Simulation summary

With HSE06 hybrid DFT, we obtain for chalcopyrite silver aluminum sulfide (#122) a mean atomic volume of 21.4 Å³/atom. When it is measured, the volume is 20.80 Å³/atom (diffraction). Calculations on Y$_{2}$P (#129) with HSE06 hybrid DFT yield a mean atomic volume of 23.3 Å³/atom. With HSE06 hybrid DFT, we obtain for PtCu$_{5}$ (#10) a DOS near E$_{F}$ (about ±0.2 eV) of 0.217 states/eV per atom, an isotropic shear modulus μ (Hill approximation) of 52.12 GPa, a Hill-averaged Young's modulus of 140.1 GPa, a ν$_{H}$ of 0.344, a v$_{L}$ (polycrystal) of 4.416 km s⁻¹ and a transverse elastic wave velocity in the polycrystal of 2.152 km s⁻¹. Calculations on Ba$_{2}$SrI$_{6}$ (#189) (ε_[11$\bar{2}$0] = -0.8%, uniaxial) with vdW-DF-cx yield an energy difference ΔE with respect to the unstrained lattice of 0.259 meV atom⁻¹ and a uniaxial stress σ (positive in tension) of -0.268 GPa. With DFT-LDA, we obtain for copper peroxide (#166) a mean atomic volume of 9.2 Å³/atom. Experimentally, CuO2 (Fmmm) has a volume of 18.93 Å³/atom (diffraction). With rev-vdW-DF2, we obtain for β-vanadium pentoxide (ε_[010] = +1%, uniaxial) (remark: doubtful) an electron effective mass of 1.06 m_e. Calculations on Rb$_{2}$NaFeBr$_{6}$ (#225) with PBEsol+SOC (remark: not the ground state) yield a magnetic moment of 0.50 Bohr magnetons per atom. With MACE-MPA-0 (machine-learned potential), we obtain for Pb$_{2}$Cd$_{2}$SnSe$_{5}$ (#2) (P$\bar{1}$ ordered phase, 50% dissimilar pairs) a ΔE relative to the C2/m configuration of -4.498 meV atom⁻¹.